{"compound": "cubic NiO", "method": "B3LYP", "remark": "without LO-TO splitting", "highest phonon wavenumber at q = 0 (without LO–TO splitting) [1/cm]": 348, "observed": "highest zone-centre phonon = 399 cm⁻¹ (at room temperature, by infrared reflectivity, on a single crystal)"}
{"compound": "CuSiO3·H2O dioptase", "method": "SCAN", "formation enthalpy [eV per atom]": -1.73, "observed": "formation enthalpy = -324.8 kcal/mol for CuSiO3(H2O) (dioptase)"}
{"compound": "Al2 Mg3 O12 Si3", "space_group": "Ia-3d", "method": "PBEsol", "a [angstrom]": 11.467, "observed": "a = 11.459 Å (pyrope)"}
{"compound": "beta-GaN", "method": "HSEsol", "mean atomic volume [A^3/atom]": 11.1, "observed": "GaN (P63mc): volume = 11.52 Å³/atom (diffraction)"}